MACE-MPA-0 (machine-learned potential) run on ordered Mg0.25Cd0.75Te [P3m1, #156] finished: second-order elastic constant C44 = 10.06 GPa
MACE-MPA-0 (machine-learned potential) run on MgZr2P3Cl [P4/mmm, #123] finished: second-order elastic constant C44 = 35.38 GPa, Poisson's ratio νH in the Hill approximation = 0.245, polycrystalline longitudinal sound velocity = 6.529 km s⁻¹, polycrystalline transverse sound velocity = 3.793 km s⁻¹, elastic-constant Debye temperature TD = 458.9 K
GGA-PBEsol run on α-cristobalite SiO2 finished: second-order elastic constant C44 = 70.58 GPa; vs experiment: C44 = 67.2 GPa (Brillouin scattering)
PET-OMat-S (machine-learned potential) run on ordered GaSb0.2As0.8 [R3m, #160] finished: second-order elastic constant C44 = 32.08 GPa, Poisson's ratio νH in the Hill approximation = 0.236, empirically predicted hardness HV = 5.365 GPa, polycrystalline longitudinal sound velocity = 4.487 km s⁻¹, polycrystalline transverse sound velocity = 2.638 km s⁻¹, elastic-constant Debye temperature TD = 297.5 K
PET-OMat-S+D3(BJ) (machine-learned potential) run on K3CuCr2O8 [P-3m1, #164] finished: second-order elastic constant C44 = 15.34 GPa, Poisson's ratio νH in the Hill approximation = 0.305, polycrystalline longitudinal sound velocity = 4.845 km s⁻¹, polycrystalline transverse sound velocity = 2.565 km s⁻¹, elastic-constant Debye temperature TD = 349.0 K
PET-OMat-S (machine-learned potential) run on Ta2Nb2C3 [I4/mmm] finished: second-order elastic constant C44 = 121.7 GPa, Poisson's ratio νH in the Hill approximation = 0.270, polycrystalline longitudinal sound velocity = 6.478 km s⁻¹, polycrystalline transverse sound velocity = 3.636 km s⁻¹, elastic-constant Debye temperature TD = 516.7 K
PET-OMAD-S (machine-learned potential) run on Au2In3Sn [R3m, #160] finished: second-order elastic constant C44 = 12.36 GPa
SevenNet-l3i5 (machine-learned potential) run on Co2Cu3Al3 [P-6m2, #187] finished: second-order elastic constant C44 = 34.10 GPa